Calculated properties

When a 2D sheet of antimony(III) sulfide (+1.2% uniaxial strain along a shortest lattice vector) is calculated with PBE, the computed band gap is 0.6 eV.

When LiBiCl4 [C2/m] is calculated with SevenNet-l3i5+D3(BJ) (machine-learned potential) (remark: without LO-TO splitting), the highest optical phonon frequency at Γ is 275 1/cm.

In the lab, BPO4 (I-4) shows an electronic permittivity of 2.7 (tetragonal I-4, single crystal, in the basal plane, 300 K, FTIR reflectivity), a refractive index of 1.597 (high-cristobalite type, at 589 nm, mean index) and a size of the birefringence of 0.0052 (at 1014 nm). When cristobalite-type boron phosphate is calculated with PBE, the minimum optical phonon frequency ω_min at the Γ point (imaginary modes negative) is 217.3 1/cm, the average electronic part of the relative permittivity is 2.591, the n_avg (long-wavelength limit, mean over directions) is 1.610 and the signed birefringence (n_ε − n_ω) is 0.006.

Experimentally, GaPO4 (P3121) has a volume of 12.60 Å³/atom (173 K, diffraction). We ran PBE+D4 on alpha-gallium orthophosphate and found that its cell volume per atom is 13 Å³ per atom.

When tausonite (strontium titanium oxide) is calculated with AM05, the harmonic mean of the directional hole effective masses is 1.134 m0.

We ran PBEsol on ZrNiGe2 [Pmn21] and found that its N(E) within ~0.2 eV of E_F is 0.391 states/eV per atom.

We ran LDA on Ir3Cu3Al2 [R-3m] and found that its N(E) within ~0.2 eV of E_F is 0.686 states/eV per atom.

When MoAsBr [R3m] is calculated with LDA, the heat of formation is -0.4 eV per atom.

When a 2D sheet of TiPt2S2Se4 (+2% uniaxial strain along a shortest lattice vector) is calculated with r2SCAN, the in-plane transverse strain is -0.488 %.

We ran PBE+U on CsRbCrO3 [Cmce] and found that its unit cell dimension a is 5.977 Å, its unit-cell parameter b is 12.63 Å and its lattice parameter c is 13.66 Å.

When FeSnF4 [Cmmm] is calculated with r2SCAN (remark: doubtful: it includes the strain energy of another functional's geometry), the heat of formation is -2.3 eV per atom.

We ran PBEsol on ordered MnSe0.5Te0.5 [P-6m2] (+2.4% biaxial strain in the (0001) plane, other dimensions held) and found that its largest atomic spin magnetic moment is 4.054 μ_B.

When WRuIrCo [Pmmm] (on the lattice of NbRuIrCo) is calculated with LAK, the N(E) within ~0.2 eV of E_F is 0.686 states/eV per atom, the mean Fermi velocity ⟨v_F⟩ is 3.780 10⁵ m/s, the spin polarisation near the Fermi level is -19.03 % and the largest atomic spin magnetic moment is 1.852 μ_B.

When Mg2Cd2SeTe3 [Fmm2] is calculated with PBEsol, the minimum optical phonon frequency ω_min at the Γ point (imaginary modes negative) is 41.58 1/cm, the average electronic part of the relative permittivity is 6.785 and the n_avg (long-wavelength limit, mean over directions) is 2.605.

When L10 PtMn (+1% biaxial strain in the (110) plane) is calculated with r2SCAN (remark: not the ground state), the magnetic moment is 2.2 μ_B/atom.

In the lab, Sc (P63/mmc) at ambient pressure shows a volume of 24.81 Å³/atom (diffraction). We ran PET-OMat-S (machine-learned potential) on hcp Sc [P63/mmc] (at 4.5 GPa) and found that its cell volume per atom is 23 Å³ per atom.

When LuScAl2O6 [P4/mmm] (on the lattice of LuYAl2O6) is calculated with PBEsol, the electron band mass is 0.70 m0.

We ran vdW-DF-C09 on HfPtS4 [P2/m] and found that its heat of formation is -1.1 eV per atom.

We ran PBE on HfZrSiGeO8 [I-4m2] (+1.2% biaxial strain in the (001) plane) and found that its electron band mass is 1.84 m0.

When hafnium mononitride [F-43m] is calculated with r2SCAN (remark: doubtful: it includes the strain energy of another functional's geometry), the total energy with respect to the P63/mmc structure is 239.7 meV per atom.

We ran PBE+D3(BJ) on ordered RuCl2.5Br0.5 [Amm2] (+3% biaxial strain in the (001) plane, other dimensions held) and found that its N(E) within ~0.2 eV of E_F is 0.821 states/eV per atom and its mean in-plane stress σ_∥ (positive = tensile) is 1.865 GPa.

When AlB3As4 [Imm2] is calculated with GFN1-xTB (tight binding) (remark: doubtful: it relaxed to a cell whose proportions differ from the given one's by over 8%), the cell volume per atom is 17 Å³ per atom.

Experiment gives Si (Fd-3m) a highest zone-centre phonon of 520 cm⁻¹ (Raman scattering). We ran r2SCAN on β-tin Si [I41/amd] (remark: without LO-TO splitting) and found that its highest optical phonon frequency at Γ is 324 1/cm.

We ran PBE+U on LuFe4B3O10 [Cm] and found that its magnetic moment is 0.0 μ_B/atom.

When TiFeTe4 [P2/m] (-1% biaxial strain in the (100) plane) is calculated with rVV10, the magnetic moment is 0.0 μ_B/atom.

When HfZr3O8 [P-4m2] is calculated with AM05, the cell volume per atom is 11 Å³ per atom.

When VSnS4 [P-3m1] is calculated with r2SCAN, the largest atomic spin magnetic moment is 1.182 μ_B.

We ran PBEsol on Ti3TaSi4 [Pmmm] (-2.4% uniaxial strain along [001]) and found that its distance from Ta to its farthest first-shell neighbor is 2.858 Å and its mean ε_trans is 1.100 %.

In experiments on GdRh3B (Pm-3m), a = 4.191 Å (cubic perovskite, powder XRD). When perovskite-type GdRh3B is calculated with PBEsol, the unit cell dimension a is 4.163 Å, the mass density is 10.97 g/cm3, the ⟨d_NN⟩ is 2.254 Å, the shortest bond length from Rh to its first coordination sphere is 2.081 Å and the distance from Rh to its farthest first-shell neighbor is 2.081 Å.

We ran r2SCAN on Ba3BPO3 [P63/mmc] (+2% biaxial strain in the (0001) plane, other dimensions held) and found that its minimum optical phonon frequency ω_min at the Γ point (imaginary modes negative) is 43.56 1/cm, its average electronic part of the relative permittivity is 4.677 and its n_avg (long-wavelength limit, mean over directions) is 2.163.

When ScBa2TaO6 [P4/mmm] is calculated with LDA (remark: doubtful: it includes the strain energy of another functional's geometry), the heat of formation is -3.7 eV per atom.

We ran PBEsol on BaAl2SnO6 [P4/mmm] and found that its heat of formation is -2.4 eV per atom.